crystal & space group & case & theory & remark & result & observed \\
\hline
tetragonal Al$_{2}$PbS$_{4}$ & I422 & - & optB88-vdW & - & bulk modulus 40 GPa & - \\
SiSe2 & Cc & - & PET-OMAD-S (machine-learned potential) & without LO-TO splitting & highest zone-center phonon 456 cm⁻¹ & SiSe2 (bulk chain structure of edge-sharing tetrahedra, Ibam): highest zone-centre phonon 515 cm⁻¹ (Raman) \\
Hg2C2P3N & P21 & - & rVV10 & - & volume 22.7 Å³ per atom & - \\
trigonal Zn$_{3}$Hg$_{2}$MgS$_{6}$ & P3m1 & at 1 GPa & HSE06 & - & change in volume -1.482 % & - \\
hexagonal CuSrP & P6$_{3}$/mmc & - & PET-MAD-S 1.6 (machine-learned potential) & without LO-TO splitting & highest zone-center phonon 248 cm⁻¹ & - \\
La3LuAg4O4 & I4mm & - & optPBE-vdW & - & density of states within about 0.4 eV of the Fermi level 0.226 states/eV per atom & - \\
ZnMn2SnO6 & R3 & - & HSE06 & - & formation energy -1.67 eV per atom & - \\
orthorhombic W$_{5}$Sc & Cmmm & - & HSE06 & - & density of states within about 0.2 eV of the Fermi level 0.530 states/eV per atom & - \\